First-principles data

crystal & space group & case & measured & theory & volume per atom [Å^3/atom] \\
\hline
Fe3Co3Pt4 & P3m1 & - & - & EAM (force field) & 13 \\
CrSbS2 & C2/m & - & - & DFT-HSE06 & 21 \\
AsTe2 & P-3m1 & - & - & OFR2 & 27 \\
D019 Fe3Ga & P63/mmc & - & Fe3Ga (Pm-3m): volume = 12.45 Å³/atom (diffraction) & CHGNet 0.3.0 (machine-learned potential) & 12 \\
Ga2Al3BAs6 & Cm & (010) plane strained biaxially by +1.2% & - & GFN1-xTB (tight binding) & 21 \\
Cs4Au2PSb & Amm2 & - & - & DFT-PBEsol & 37 \\
PdNi3Sn3 & Cm & - & - & DFT-r2SCAN & 17 \\
KRbSe2O8F2 & P1 & (010) plane strained biaxially by -2% & - & DFT-r2SCAN & 16 \\
ordered MgSe0.125Te0.875 & Pmm2 & +3% strain applied along the [010] axis & - & DFT-PBEsol & 33 \\
corundum-type Mg4Ta2O9 & P-3c1 & -1.5% biaxial strain in the (0001) plane & unstrained Mg4Ta2O9 (P-3c1): volume = 10.82 Å³/atom (diffraction) & DFT-PBEsol & 11 \\
Y2In4O9 & Cm & +2% biaxial strain in the (001) plane & - & DFT-PBEsol & 13 \\
Hg2SnSiP4 & I-4 & - & - & DFT-PBEsol & 23 \\